Computed values

PBEsol+D3(BJ) run on BaZnO₂ (barium zinc oxide) (space group Cmcm, #63), under biaxial strain of +2% in the (010) plane finished: calculated band gap = 2.28 eV
PET-OMat-S (machine-learned potential) run on B1 aluminium nitride, under biaxial strain of -0.5% in the (001) plane finished: energy relative to the unstrained cell = 0.517 meV/atom, mean in-plane stress, positive in tension = -2.043 GPa
vdW-DF3-opt1 run on Mg₃CuGa₂Al₃ (space group P6̄2m, #189) finished: volume = 17.2 Å³/atom
PET-MAD-S 1.6 (machine-learned potential) run on HfNb₂VC₄ (space group P4/mmm, #123) finished: elastic constant C44 = 134.8 GPa, Poisson's ratio (Hill average) = 0.229, longitudinal speed of sound in a polycrystal = 7.500 km/s, transverse speed of sound in a polycrystal = 4.446 km/s, elastic Debye temperature = 658.8 K
DFT (LDA) run on SrHfF₆ (space group Fm3̄m, #225), Fm-3m starting geometry finished: mean electronic relative permittivity = 1.887, long-wavelength refractive index (mean over directions) = 1.374, birefringence (extraordinary less ordinary index) = 0.000
DSH run on CaZnBr₂ (space group R3̄m, #166), lattice fixed to that of CaHgBr₂ finished: calculated smallest direct gap = 4.238 eV
HLE16 run on Hg2Zn2S3Se (space group R3m) finished: electron effective mass = 0.18 m_e
hybrid DFT (HSE06) run on ZrNb₂Si₆ (space group C222, #21) finished: formation energy = -0.60 eV/atom
DFT-PBEsol run on Ga4Al2N4SbP (space group Cm), +1.5% biaxial strain in the (100) plane (remark: without LO-TO splitting) finished: highest zone-center phonon = 624 cm-1
DFT-PBEsol run on MgBeZn₂S₄ (space group R3m, #160) finished: static dielectric constant = 8.4
AFQMC run on InPS₂Se₂ (space group C2, #5) finished: cohesive energy = 3.302 eV/atom
DFT (r2SCAN) run on SrCaRh₂Ge₂ (space group P4mm, #99) finished: formation energy = -0.78 eV/atom
DFT (r2SCAN) run on C15 NbCr2 (space group Fd-3m), -1.6% uniaxial strain along [001] finished: volume = 13.7 Å³/atom [measured: unstrained NbCr2 (Fd-3m): volume = 14.13 Å³/atom (diffraction)]
DFT (r2SCAN) run on TaZr₂C₃ (space group P4/nmm, #129) finished: resistivity at 300 K = 44.4 μΩ cm
DFT (LDA) run on Zn₄S₂SeTe (space group Pm, #6) finished: electron effective mass = 0.13 m_e
hybrid DFT (HSE06) run on Ge₂SiC (space group P4̄m2, #115), under 12 GPa pressure finished: calculated band gap = 0.00 eV